Computed values

Within HSE, NbPd2 (space group Immm) is found to have a density of states within about 0.2 eV of the Fermi level of 0.488 states/eV per atom and a mean Fermi velocity of 6.756 10⁵ m/s. Ag2GeS3 (space group No. 9) ((010) plane strained biaxially by -1%) was studied in PET-OMAD-S (machine-learned potential), where its volume equals 21.2 Å³/atom. When unstrained Ag2GeS3 (Cmc21) is measured, the volume is 22.06 Å³/atom (diffraction). Within vdW-DF-C09, ZnIn4P4S (space group No. 160) is found to have a mean electron mass of 0.06 m_e. In3AlP3As (space group No. 38) was studied in r²SCAN, where its calculated band gap equals 1.36 eV. Within r²SCAN, K4ZnSb2 (potassium zinc antimonide) (space group No. 166) ((10-10) plane strained biaxially by +2%) is found to have a calculated band gap of 1.22 eV. ZnHgS2 (zinc mercury sulfide) (space group No. 31) ((001) plane strained biaxially by -0.75%) was studied in GGA-PBEsol (remark: without LO-TO splitting), where its top optical phonon equals 328 cm-1. Within PET-OMAD-S (machine-learned potential), SnSi4Ge2C (space group Pm) (-1% biaxial strain in the (001) plane) (remark: without LO-TO splitting) is found to have a top optical phonon of 742 cm-1. Within r²SCAN, intermetallic Pd4Ni (space group No. 71) (remark: without LO-TO splitting) is found to have a top optical phonon of 212 cm-1. Within OFR2, Cd2MgBeS2Se2 (space group No. 6) is found to have a hole mass (harmonic mean over directions) of 0.485 m_e. In5GaSb6 (indium gallium antimonide) (space group No. 157) was studied in PET-MAD-S 1.6 (machine-learned potential), where its shear modulus (Hill average) equals 21.68 GPa, its Young's modulus (Hill average) equals 55.81 GPa, its elastic constant C11 equals 75.25 GPa, its elastic constant C12 equals 31.27 GPa, its elastic constant C13 equals 22.90 GPa and its elastic constant C33 equals 88.19 GPa. Within r²SCAN, In2GaAlSb4 (indium gallium aluminum antimonide) (space group No. 6) is found to have a volume of 32.1 Å³/atom. Within GGA-PBEsol, chalcopyrite AgGaS2 (space group No. 122) ((110) plane strained biaxially by +1.5%) is found to have a volume of 21.3 Å³/atom. Experiment gives unstrained AgGaS2 (I-42d) a volume of 21.30 Å³/atom (diffraction). A-type Y2O3 (space group P-3m1) (+5.4% shear strain between [0001] and [11-20]) was studied in r²SCAN+D3(BJ) (remark: without LO-TO splitting), where its top optical phonon equals 524 cm-1. As measured, unstrained Y2O3 (Ia-3) has a highest zone-centre phonon of 592 cm⁻¹ (powder, Raman). GaAlSb2 (gallium aluminum antimonide) (space group No. 115) was studied in r²SCAN, where its calculated band gap equals 0.72 eV. weberite-type Y3TaO7 (space group No. 20) was studied in r²SCAN, where its energy of formation equals -3.73 eV/atom. Within PET-OMat-S (machine-learned potential), Y2RuPtZn (space group Imm2) is found to have a volume of 20.4 Å³/atom. Within HSE, Ag4Au2TaNbS8 (space group No. 115) ((001) plane strained biaxially by -2%) is found to have a calculated smallest direct gap of 2.483 eV, an energy relative to the unstrained cell of 4.015 meV/atom and a mean in-plane stress, positive in tension of -1.184 GPa. intermetallic CaIrSn (space group No. 129) (+3% equibiaxial strain in (001), other strain components zero) was studied in r²SCAN (remark: without LO-TO splitting), where its top optical phonon equals 196 cm-1. WNbC (tungsten niobium carbide) (space group No. 164) was studied in r²SCAN, where its density equals 12.07 g/cm³, its mean distance to the nearest neighbour equals 2.146 Å, its lattice constant a equals 3.096 Å, its lattice constant c equals 9.572 Å and its mean distance from the Nb site to its 3 nearest neighbours equals 2.176 Å. Zn2SnGeAs4 (space group No. 82) was studied in PBEsol0, where its volume equals 23.3 Å³/atom. Within r²SCAN+SOC, Ag2CdZn3AlGaS8 (space group P1) is found to have a mean electron mass of 0.20 m_e. YGaCO (space group R-3m) was studied in r²SCAN, where its energy of formation equals -1.58 eV/atom. Within MS0, Al5PAsSb3 (space group No. 44) (pressure: 1 GPa) is found to have a calculated band gap of 1.40 eV. α-Al4SiC4 (+1.5% axial strain in the [11-20] direction) was studied in HSE, where its calculated smallest direct gap equals 2.678 eV. When unstrained Al4SiC4 (hexagonal wurtzite-type Al4SiC4, P63mc) is measured, the smallest direct gap is 3.2 eV (phase modulated spectroscopic ellipsometry). Within MS0, intermetallic TiRh2Sn (space group No. 69) is found to have a density of states within about 0.4 eV of the Fermi level of 0.405 states/eV per atom. C3BrN (space group No. 11) (in the C3ClN lattice) was studied in r²SCAN+D3(BJ) (remark: doubtful: it relaxed to a cell whose proportions differ from the given one's by over 8%), where its lowest optical phonon at the zone centre (negative if imaginary) equals 50.57 cm⁻¹. intermetallic Pd3Al (space group No. 166) was studied in r²SCAN, where its volume equals 14.5 Å³/atom. intermetallic Sc2RuIn (space group No. 123) (pressure: 4.5 GPa) was studied in HSE, where its lowest optical phonon at the zone centre (negative if imaginary) equals 122.4 cm⁻¹. Within r²SCAN, intermetallic SrPdAg4 (space group No. 187) ((10-10) plane strained biaxially by -1%) is found to have a lattice constant c of 4.523 Å, a density of 8.402 g/cm³, a mean distance to the nearest neighbour of 2.850 Å, a shortest distance from Sr to its first shell of neighbours of 3.224 Å, a longest distance from Sr to its first shell of neighbours of 3.622 Å and a strain normal to the (10-10) plane of 0.975 %. Within r²SCAN, SnGeC6 (space group No. 156) is found to have an energy of formation of 1.27 eV/atom. AlIn2GaO6 (aluminum indium gallium oxide) (space group No. 187) was studied in HSE06+BSE, where its refractive index at 589 nm with excitons equals 2.038. Within PET-OMat-S (machine-learned potential), Sn2GeSi5 (space group P3m1) (+1.6% biaxial strain in the (0001) plane) is found to have a lowest optical phonon at the zone centre (negative if imaginary) of 42.98 cm⁻¹.